Computed values

DFT-PBE run on HgLiTe (Pnma), (100) surface, 11.8 Å film (remark: doubtful: the cells may differ in a second way, such as a distortion that only some of them made, so their differences needn't come from the stated change) finished: near-Fermi-level density of states (DOS, window half-width ≈ 0.2 eV) = 0.116 states/eV per atom
DFT (LDA) run on (110) chalcopyrite magnesium silicon phosphide surface, 8.1 Å film (remark: doubtful: it includes the strain energy of another functional's geometry) finished: γ_surf = 1.0 J/m2
DFT (LDA) run on (010) orthorhombic MnNiP surface (Pnma), 3.4 Å film (remark: doubtful: it includes the strain energy of another functional's geometry) finished: γ_surf = 2.2 J/m2
DFT (LDA) run on rhombohedral WTiC₂ (R3̄m), neutral Ti monovacancy, 28-atom cell finished: near-Fermi-level density of states (DOS, window half-width ≈ 0.4 eV) = 0.300 states/eV per atom
DFT-PBEsol run on zincblende gallium(III) nitride (F4̄3m), Ge atom occupying a Ga lattice site, 1 in 16 (remark: doubtful) finished: substitutional energy = 1.9 eV
PBE+rVV10L run on HfTi2N3 (P-3m1), neutral Ti vacancy, 24-atom cell finished: near-Fermi-level density of states (DOS, window half-width ≈ 0.4 eV) = 0.334 states/eV per atom
DFT (LDA) run on (100) tetragonal rhodium dioxide surface (P4₂/mnm), 6.7 Å film (remark: doubtful: it includes the strain energy of another functional's geometry) finished: γ_surf = 2.1 J/m2
DFT (LDA) run on rhombohedral MnBiSbTe₄ (R3m), free-standing 2D crystal, 2 layers finished: largest atomic spin magnetic moment = 4.564 μ_B
DFT-PBE run on (101) TlSe-type indium monotelluride surface, 5.5 Å film finished: calculated direct gap E_g,dir = 0.373 eV; vs experiment: bulk InTe (tetragonal TlSe-type, I4/mcm): band gap = 0.4 eV (77 K, scanning tunnelling spectroscopy)
SevenNet-0 (machine-learned potential) run on monoclinic InGa₄AlSb₆ (Pm) finished: atomic volume = 31 Å³ per atom
hybrid DFT (HSE06) run on hexagonal lithium nitride (P6/mmm), neutral Li monovacancy (2-fold site), under +1% of biaxial strain in the (0001) plane, 32-atom cell finished: calculated largest gap near E_F = 0.638 eV, calculated HOMO-LUMO gap = 0.548 eV, net spin magnetic moment per cell = 1 μ_B, largest atomic spin magnetic moment = 0.385 μ_B; vs experiment: undoped Li3N (hexagonal alpha-Li3N, P6/mmm): band gap = 2.18 eV (single crystal, optical measurement)
DFT-PBEsol run on (001) rutile iridium dioxide surface, 4.7 Å film finished: work function φ = 4.9 eV